According to r²SCAN, a neutral Ce vacancy in ceria (CeO2) (space group Fm-3m) (48-atom cell) has a theoretical maximum gap around the Fermi energy of 1.577 eV and a theoretical energy separation between the highest filled and lowest empty states of 0.000 eV. In the lab, undoped CeO2 (Fm-3m) shows a band gap of 3.2 eV (bulk).
At the r²SCAN level, cubic YRh7 (space group Fm-3m, no. 225) shows a N(E) within ~0.4 eV of EF of 0.984 states/eV per atom.
At the LDA level, S substituting for O (site 1 of 9) in TiO (space group Pm) (1 in 18) shows a N(E) within ~0.4 eV of EF of 0.387 states/eV per atom.
According to HSE12, Mn substituting for Bi (Mn_Bi) in tetragonal La2BiSbTe2 (space group P-4m2, no. 115) (1 in 4) has a theoretical energy separation between the highest filled and lowest empty states of 0.000 eV and a maximum spin magnetic moment on a single atom of 4.794 Bohr magnetons.
At the SCAN+rVV10 level, the (0001) facet of hexagonal AcAt3 (space group P63/m, no. 176) (9.8 Å film) shows an EA of 2.78 eV.
At the r²SCAN level, N substituting for O (N_O) (3-fold site) in rhombohedral BaNiSe2O8 (space group R-3, no. 148) (1 in 32) shows a cell parameter a of 5.002 Å, a c-axis lattice parameter of 22.54 Å, a d_avg (doped site to nearest atom) of 1.760 Å and a relative change in mean atomic volume of 0.109 %.
At the MACE-MPA-0 (machine-learned potential) level, Mg5Au6Ga (space group Immm) shows a lowest zone-centre optic mode frequency (negative when imaginary) of 29.24 cm-1.
At the MACE-MPA-0 (machine-learned potential) level, La4Zn4SiGe3 (space group C2) shows a bulk modulus B0 of 68 GPa.
At the PET-OMat-S (machine-learned potential) level, tetragonal YCu4Al2 (space group I4/mmm, no. 139) (remark: without LO-TO splitting) shows a highest Γ-point phonon frequency of 461 cm-1.
At the GGA-PBEsol level, the neutral Cd vacancy (V_Cd) in tetragonal CdSnBi2 (space group I-42d, no. 122) (32-atom cell) (remark: doubtful) shows a N(E) within ~0.4 eV of EF of 0.362 states/eV per atom.
At the HISS level, the (100) surface of Li2EuGeS4 (space group I-42m) (9.7 Å film) shows a theoretical bandgap energy of 2.57 eV. Measurements on bulk Li2EuGeS4 (tetragonal, I-42m) find a band gap of 2.54 eV.
According to WC, rhombohedral Zr3Nb3Pt2 (space group R32, no. 155) (remark: doubtful: it includes the strain energy of another functional's geometry) has an excess enthalpy over a mechanical mixture of Pm-3n Nb3Pt and Pm-3n Zr3Pt of -10.83 meV atom⁻¹.
According to r²SCAN, the (001) facet of monoclinic CoCu3Sn6 (space group P21/c, no. 14) (18.2 Å film) has a work function of 4.34 eV.
According to PBEsol+DMFT, tetragonal VCrFe5 (space group I4mm, no. 107) has a largest persistent d-electron local moment in the paramagnet of 2.010 Bohr magnetons and a largest instantaneous d-electron local moment of 2.446 Bohr magnetons.
At the HSE level, the (11-20) facet of hexagonal NaFeH3 (space group P63/mmc, no. 194) (7.5 Å film) (remark: doubtful: it includes the strain energy of another functional's geometry) shows a specific surface energy of -0.14 J m⁻².
At the HSE06+D3 level, an ultrathin sheet of trigonal SiBiTe3 (space group P-31m, no. 162) (1 layer) shows a theoretical min. direct gap of 2.316 eV and a hole effective mass mh* harmonically averaged over directions of 0.766 m_e. In the lab, bulk SiBiTe3 (R-3) shows a band gap of 0.25 eV (infrared absorption edge).
At the rSCAN level, trigonal KAgSiF6 (space group P312, no. 149) shows a theoretical maximum gap around the Fermi energy of 3.733 eV and a theoretical energy separation between the highest filled and lowest empty states of 3.733 eV.
At the r²SCAN level, P substituting for O (P_O) in tetragonal LuSb2O4Cl (space group P4/mmm, no. 123) (1 in 16) (remark: doubtful: the cells may differ in a second way, such as a distortion that only some of them made, so their differences needn't come from the stated change) shows a mean dopant–neighbour distance over the 4 closest atoms of 2.695 Å and a relative change in mean atomic volume of 13.61 %.
According to r²SCAN, rhombohedral Au2CuZn4 (space group R-3m, no. 166) has a cell parameter a of 4.302 Å, a c-axis lattice parameter of 20.65 Å, a crystallographic density Dx of 10.82 g/cm³, an average nearest-neighbor distance of 2.586 Å and a minimum atomic pair distance r_min of 2.576 Å.
At the HSE12 level, a (100)-cut slab of CaRuP (about 12 Å thick (on the ordered crystal's own axes), with La for the outermost Ca) shows a N(E) within ~0.2 eV of EF of 0.283 states/eV per atom.
At the GGA-PBEsol level, cubic Mg2Sc6O (space group Fm-3m, no. 225) (remark: without LO-TO splitting) shows a highest Γ-point phonon frequency of 380 cm-1.
According to MGGAC, the (101) surface of Mn2GeSe4 (space group I-42m) (10.1 Å film) (remark: not the ground state) has an EA of 4.62 eV.
At the MACE-MPA-0+D3(BJ) (machine-learned potential) level, a sheet of BiTe2 (space group C2/m) (2 layers) shows a cleavage energy Ecl of 0.68 J m⁻².
At the r²SCAN level, Ti substituting for vanadium (Ti_V) (13-fold site) in a sheet of V3S2 (16.7% Ti) (remark: doubtful) shows a work function of 4.29 eV.